Simulation summary

At the LDA level, the point defect Sn_B in a sheet of BN (biaxial ε∥ = +1.6%, doping level 1 in 16) (remark: doubtful) shows an E_vac − E_VBM of 5.6 eV.
At the PBEsol level, the Al2GaIn2P5(010) surface [Cm] (slab thickness = 7.9 Å) shows a surface energy of 0.8 J m-2.
At the PBE+D3(BJ) level, the point defect V_S[0] (site 7 of 7) in NbS7SeW3 [Pm] (calculated in a cell of 24 atoms) shows an average outward movement of the atoms coordinating the defect site of -0.050 angstrom and a max. displacement of host atoms of 0.087 angstrom.
According to r2SCAN, Ir2Co3 [Immm] has an electronic DOS in a window of about ±0.2 eV centered on the Fermi energy of 1.089 states/eV per atom, a spin polarization ratio near the Fermi energy of -34.84 % and a largest local magnetic moment (spin contribution) of 1.992 μB.
At the PBE+D3 level, the CdO(110) surface [F-43m] (slab thickness = 10.9 Å) shows a calculated band gap of 0.6 eV. Experimentally, bulk CdO (Fm-3m) has an optical gap of 2.5 eV.
According to PBE, the marcasite FeTe2(010) surface (slab thickness = 9.4 Å) (remark: doubtful) has a WF of 4.7 eV.
At the PBE0+D3(BJ)-ATM level, the GaInO4Zn(11-20) surface [R3m] (slab thickness = 8.2 Å) shows a calculated minimum direct band gap of 4.040 eV. Experimentally, bulk GaInO4Zn (R-3m) has a band gap of 3.27 eV (powder, optical gap).
At the rev-vdW-DF2 level, a 2D form of SSeW [Cm] (1-layer slab) (remark: doubtful) shows a CBM effective mass of 0.33 m₀.
According to PBEsol, the tetragonal C2La(001) surface [I4/mmm] (slab thickness = 19.6 Å) has an electronic DOS in a window of about ±0.2 eV centered on the Fermi energy of 0.327 states/eV per atom.
According to r2SCAN, the Au2Pd(001) surface [I4/mmm] (slab thickness = 17.8 Å) (remark: doubtful: it includes the strain energy of another functional's geometry) has a surface energy of 1.1 J m-2.
At the PBEsol level, ZrHfSiO6 [P2] shows a cell volume per atom of 21 A^3/atom.
According to PBEsol, the D023 Al3Zr(100) surface [I4/mmm] (slab thickness = 10.0 Å) has an electronic DOS in a window of about ±0.2 eV centered on the Fermi energy of 0.424 states/eV per atom.
At the PET-OMAD-S (machine-learned potential) level, the (11-20) surface of TiNbC2 [R-3m] (9.3 Å film) shows a surface energy of 3.7 J m-2.
At the mBJ level, Ta substituting for Ti in cubic SrTiO3 [Pm-3m] (1 in 8) shows a calculated maximum gap around the Fermi energy of 3.031 eV and a calculated E_gap (HOMO-LUMO) of 0.000 eV. In the lab, undoped SrTiO3 (cubic perovskite, Pm-3m) shows a band gap of 3.25 eV.
At the PBE level, the trirutile MgO6Ta2(001) surface (slab thickness = 9.2 Å) shows an electron affinity (EA) of 5.0 eV.
At the PBE+D3(BJ) level, PtS2Se2Sn [C2/m] shows an E_form of -0.5 eV atom⁻¹.